Simulation summary

We ran PBEsol on monoclinic ORb₂SSeZn₂ (space group Cm, no. 8) and found that its bulk modulus is 32 GPa.

We ran r²SCAN+SOC on tetragonal Al₂Mo (space group P4/mmm, no. 123) and found that its volume is 19.0 Å³ per atom.

When trigonal As₂Mg₂Sr (space group P3̄m1, no. 164) (+4.5% strain applied along the [0001] axis) is calculated with PET-OMAD-S (machine-learned potential), the mean lattice thermal conductivity at 300 K is 4.824 W/(m K), the lattice thermal conductivity across the c axis at 300 K is 4.926 W/(m K), the lattice thermal conductivity along the c axis at 300 K is 4.622 W/(m K) and the mean lattice thermal conductivity at 300 K with a single isotope of each element is 4.869 W/(m K).

When tetragonal Al₅PtRu₄ (space group P4/mmm, no. 123) is calculated with HSE06 (remark: without LO-TO splitting), the top optical phonon is 377 cm⁻¹.

We ran HSE06 on hexagonal BaLi₂Ni₃ (space group P6/mmm, no. 191) and found that its elastic constant C33 is 106.6 GPa, its elastic constant C44 is 17.47 GPa, its Poisson's ratio (Hill average) is 0.310, its longitudinal speed of sound in a polycrystal is 3.916 km/s, its transverse speed of sound in a polycrystal is 2.053 km/s and its elastic Debye temperature is 272.8 K.

We ran rVV10 on tetragonal BeMgSb₄Sn₂ (space group I4̄2m, no. 121) and found that its energy of formation is -0.04 eV per atom.

We ran LDA on orthorhombic Mg₃Se₂Te (space group Imm2, no. 44) and found that its volume is 27.4 Å³ per atom.

We ran PET-OMAD-S+D3(BJ) (machine-learned potential) on cubic Cu₂O (space group Pn3̄m, no. 224) (+2% (110) biaxial strain) and found that its volume is 12.2 Å³ per atom. Measurements on unstrained Cu2O (Pn-3m) find a volume of 12.97 Å³/atom (diffraction).

We ran HSE06 on rhombohedral Se₆TiVZr (space group R3, no. 146) and found that its calculated band gap is 0.00 eV.

When tetragonal OSSb (space group I4/mmm, no. 139) (under uniaxial strain of +2% in the [110] direction, other dimensions fixed) is calculated with AM05, the calculated band gap is 0.00 eV.

When BaCdF4 (space group Cmcm) (on the lattice of BaMgF4) is calculated with HSE06, the calculated smallest direct gap is 6.037 eV.

We ran r2SCAN on orthorhombic Ag₂CdSe₂Te₂Zr (space group Fmm2, no. 42) and found that its density is 5.602 g/cm³, its mean distance to the nearest neighbour is 2.651 Å, its lattice constant a is 8.815 Å, its lattice constant b is 8.973 Å, its lattice constant c is 12.48 Å and its mean distance from the Zr site to its 4 nearest neighbours is 2.659 Å.

When tetragonal AgCu₂PSe₄ (space group I4̄2m, no. 121) is calculated with LDA (remark: doubtful: the gap is so narrow that the bands may be crossed or inverted), the calculated band gap is 0.05 eV.

When tetragonal BIn₂P₃ (space group I4̄m2, no. 119) (-3.6% (001) biaxial strain) is calculated with HSE06, the calculated smallest direct gap is 0.956 eV.

We ran HSE06 on Ba4Hf3O10 (space group I4/mmm) (+0.75% shear strain between [100] and [001]) and found that its mean distance to the nearest neighbour is 2.249 Å, its shortest distance from O to its first shell of neighbours is 2.072 Å and its longest distance from O to its first shell of neighbours is 2.114 Å.

We ran r2SCAN on rhombohedral MgO₂Zn (space group R3̄m, no. 166) (applied [0001]–[112̄0] shear of +1.8%) and found that its calculated band gap is 3.34 eV. Experiment gives Mg0.5Zn0.5O (alloy) a band gap of 4.5 eV (film).